First-principles data

Cs2(O2)Cl in C2/m | r²SCAN+rVV10 shifted to the HSE06 gap | calculated energy difference ΔE (absorption onset minus band gap): 0.19 eV | direct-transition absorption onset at α = 10 × 10⁴ cm⁻¹: 5.42 eV | 589 nm absorption coefficient due to k-conserving transitions: 0.00 per μm | ideal PCE at 0.5 μm absorber thickness (direct transitions only): 2.0 %
Sn<sub>6</sub>InLa<sub>3</sub> in Cmmm, #65 | r2SCAN | average net Bader charge per La atom: 1.34 e | average net Bader charge per In atom: -0.22 e | average net Bader charge per Sn atom: -0.63 e
Rh<sub>2</sub>PdTe<sub>6</sub> in C2/m, #12 | r²SCAN+rVV10 | elastic constant C<sub>44</sub>: 26.4 GPa | elastic constant C<sub>55</sub>: 43.5 GPa | elastic constant C<sub>66</sub>: 30.2 GPa | elastic constant C<sub>15</sub>: -13.8 GPa | elastic constant C<sub>25</sub>: 1.1 GPa | elastic constant C<sub>35</sub>: -11.7 GPa
YGeF<sub>7</sub> in P2<sub>1</sub>/c, #14 | HSE06 | calculated direct gap E<sub>g</sub>^dir: 8.71 eV | calculated E<sub>g</sub> (with SOC): 8.70 eV
Cd<sub>3</sub>GeO<sub>5</sub> in P4/nmm, #129 | r2SCAN | ⟨V<sub>Bader</sub>⟩(Cd): 15.4 Å³ | ⟨V<sub>Bader</sub>⟩(Ge): 7.9 Å³ | ⟨V<sub>Bader</sub>⟩(O): 13.7 Å³
IrRhMg<sub>4</sub>La<sub>2</sub> in Amm2, #38 | r2SCAN | first-neighbor distance r(Mg–Rh): 2.74 Å | first-neighbor distance r(La–Rh): 2.76 Å | first-neighbor distance r(Mg–Ir): 2.77 Å | first-neighbor distance r(La–Ir): 2.94 Å
InLiSe<sub>2</sub> in R-3m, #166 | r2SCAN | shear modulus of elasticity: 29.6 GPa | Young's modulus of elasticity: 72.8 GPa | Poisson's ratio: 0.23 | mass density: 5.35 g/cm³ | bulk modulus (K): 43.8 GPa | elastic anisotropy index Aᵁ: 0.43 [measured: InLiSe2 (orthorhombic, Pna21): density 4.47 g/cm³]
HfVW in Imma | r2SCAN | unscreened free-electron (Drude) plasma energy: 4.05 eV | minimum principal-axis bare plasma energy ħω_p,min: 3.59 eV | ħω of the lowest plasmon: 9.70 eV | total solar absorptance of an opaque surface: 38 % | luminous transmittance of a 10 nm thick film: 12 % | width of the hyperbolic region: 0.00 eV
Sn<sub>4</sub>AuRb<sub>3</sub> in Pmmn, #59 | r2SCAN | first-neighbor distance r(Au–Sn): 2.80 Å | first-neighbor distance r(Rb–Au): 3.54 Å
MgV2O4 in C2/c | r²SCAN+U | cell volume per atom: 10.6 Å³ per atom [measured: MgV2O4 (Fd-3m): volume 10.66 Å³/atom (diffraction)]
In<sub>2</sub>YSr in P4/mmm, #123 | r2SCAN | ⟨V<sub>Bader</sub>⟩(Sr): 20.0 Å³ | ⟨V<sub>Bader</sub>⟩(Y): 20.1 Å³ | ⟨V<sub>Bader</sub>⟩(In): 38.9 Å³
Pd<sub>5</sub>ZrAs in P4/mmm, #123 | r2SCAN | unscreened free-electron (Drude) plasma energy: 2.83 eV | total solar absorptance of an opaque surface: 44 % | luminous transmittance of a 10 nm thick film: 15 % | width of the hyperbolic region: 0.00 eV | mean imaginary part of the interband dielectric function from 800 to 2500 nm: 28
Hg<sub>2</sub>Rb<sub>3</sub>F<sub>7</sub> in I4/mmm, #139 | r2SCAN | m<sub>e</sub>* (DOS): 0.55 m_e | effective density of states at the conduction band edge at 300 K: 1e+19 cm⁻³ | energy difference between the first and second conduction bands: 1.24 eV | effective mass of a hole (m*<sub>h</sub>): 1.5 m_e | m*<sub>DOS</sub>,h: 6.0 m_e | 300 K effective density of valence-band states N<sub>V</sub>: 3.7e+20 cm⁻³
NpCe<sub>2</sub>N<sub>4</sub> in Pbam, #55 | r2SCAN | Ce atomic magnetic moment μ(Ce): 0.63 μB | Np atomic magnetic moment μ(Np): 1.55 μB
NpRb<sub>2</sub>I<sub>5</sub>Cl in I4mm, #107 | r²SCAN+U | cell volume per atom: 45.0 Å³ per atom
Sn<sub>3</sub>Sb<sub>2</sub>Se<sub>6</sub> in P-3, #147 | r²SCAN+rVV10 | maximum ρλ over the transport axes: 922 ×10⁻¹⁶ Ω m²
Ta<sub>2</sub>CuS<sub>6</sub> in C2/m, #12 | r²SCAN+rVV10 | N(E<sub>F</sub>) with SOC: 0.37 per eV per atom | cohesive energy with SOC: 5.11 eV/atom
Pt<sub>3</sub>Cu<sub>3</sub>Te<sub>8</sub> in R-3m, #166 | r²SCAN+rVV10 | mean imaginary part of the interband dielectric function from 800 to 2500 nm: 21
InPt<sub>9</sub>Sb<sub>2</sub> in P4/mmm, #123 | r2SCAN | occupation n_5s per Sb atom: 1.7 | centroid of the occupied Sb 5s PDOS (E<sub>F</sub> = 0): -10.73 eV | occupation n_5p per Sb atom: 3.0 | centroid of the occupied Sb 5p PDOS (E<sub>F</sub> = 0): -6.28 eV
YV2Ga4 in I4/mmm | r2SCAN | logarithmic derivative of the magnetic moment with respect to volume: 2.05 | bulk modulus (K): 99.9 GPa
Sn<sub>2</sub>Ni<sub>3</sub>Y in P-62m, #189 | r2SCAN | cell volume per atom: 17.3 Å³ per atom
Mo2Rh3Zn in P4/mmm | r2SCAN | first-neighbor distance r(Rh–Zn): 2.63 Å | first-neighbor distance r(Mo–Rh): 2.68 Å
C<sub>17</sub>H<sub>18</sub>FeO in P1, #1 | r²SCAN+rVV10 | energy above the convex hull: 182 meV atom⁻¹ | cohesive energy E<sub>c</sub>: 4.94 eV/atom | mass density: 1.55 g/cm³
CuNiPdO4 in Imma | r²SCAN+U (remark: elastically unstable) | mass density: 6.56 g/cm³
C8H18Cu3N12O6S2 in P-1 | r²SCAN+rVV10 | first-neighbor distance r(C–H): 1.09 Å | first-neighbor distance r(N–N): 1.14 Å | first-neighbor distance r(C–O): 1.26 Å | first-neighbor distance r(O–S): 1.53 Å | first-neighbor distance r(Cu–O): 1.93 Å
SnAg<sub>2</sub>BaTeS<sub>3</sub> in P1, #1 | r²SCAN+rVV10 | principal component of the electric field gradient at the tellurium site: 39.6 ×10²¹ V/m² | EFG asymmetry parameter η at the Te site: 0.79
AlGa<sub>2</sub>InO<sub>6</sub> in C2/c, #15 | r²SCAN+SOC | energy separation of the spin-split valence bands: 0.00 meV | valence-band spin-splitting coefficient α: 0.00 eV Å | magnitude of the conduction-band spin splitting: 0.00 meV | conduction band spin splitting parameter α<sub>c</sub>: 0.00 eV Å
AgCe2Cs3Se6 in C2/m | r²SCAN+rVV10 | principal component of the electric field gradient at the silver site: 2.52 ×10²¹ V/m² | EFG asymmetry parameter η at the Ag site: 0.66 | principal component of the electric field gradient at the cerium site: 3.82 ×10²¹ V/m² | EFG asymmetry parameter η at the Ce site: 0.17
Zr<sub>9</sub>S<sub>2</sub> in I4<sub>1</sub>/amd, #141 | r2SCAN | shear modulus of elasticity: 54.2 GPa | Young's modulus of elasticity: 140 GPa | Poisson's ratio: 0.29 | mass density: 6.35 g/cm³ | bulk modulus (K): 111 GPa | elastic anisotropy index Aᵁ: 0.06
Tl2PdF6 in P-3m1 | r2SCAN | ΔE(VB1–VB2): 0.03 eV
Pd<sub>2</sub>LaP<sub>2</sub> in P4/nmm, #129 | r2SCAN | reflectivity at 450 nm: 42 % | reflectivity at 550 nm: 43 % | reflectivity at 633 nm: 40 % | reflectivity at 650 nm: 40 %
FeCu<sub>3</sub>Rb<sub>2</sub>F<sub>12</sub> in C2/m, #12 | r²SCAN+U | net magnetic moment μ: 0.17 μB/atom